Computed values

Zr5HfN6 (P-6m2)
functional: PBEsol
volume: 11.7 Å³/atom

Al4S4IClBr2 (P1)
functional: rVV10
volume: 27.0 Å³/atom

Zn3CdSeTe3 (Amm2), (010) plane strained biaxially by +1%
functional: r2SCAN
volume: 29.0 Å³/atom

BiCuS2 (Pnma)
functional: PET-MAD-S 1.6 (machine-learned potential)
volume: 22.1 Å³/atom
lab value: volume = 21.81 Å³/atom (diffraction)

rock-salt TaC (Fm-3m), +4.5% uniaxial strain along [110]
functional: HSEsol
volume: 11.1 Å³/atom
lab value: unstrained TaC (Fm-3m): volume = 11.04 Å³/atom (diffraction)

TaTiGe (Fmmm)
functional: HSE06
volume: 16.4 Å³/atom

Be3Cd3Se4Te2 (P3m1)
functional: HSE06
volume: 24.6 Å³/atom

MoRb2Cl4Br2 (I4/mmm)
functional: PBEsol
volume: 28.5 Å³/atom

stannite ZnCu2GeTe4, -1.5% [110] uniaxial strain
functional: HISS
volume: 26.9 Å³/atom

InN (R3m)
functional: r2SCAN
volume: 15.6 Å³/atom
lab value: InN (P63mc): volume = 15.39 Å³/atom (diffraction)

CoZr5 (P4/mmm)
functional: r2SCAN
volume: 20.7 Å³/atom

Hf3ZrN2 (Amm2)
functional: r2SCAN
volume: 15.6 Å³/atom

AlMn3Cr2 (P4/mmm)
functional: HSE06
volume: 11.1 Å³/atom

Cu2O (Pn-3m), +1.5% biaxial strain in the (111) plane
functional: rigid-ion Morse (force field)
volume: 13.1 Å³/atom
lab value: unstrained Cu2O (Pn-3m): volume = 12.96 Å³/atom (diffraction)

MoNi2Al (P4/mmm)
functional: LDA
volume: 11.8 Å³/atom

Al3BSb4 (Pmm2)
functional: SevenNet-0 (machine-learned potential)
volume: 26.6 Å³/atom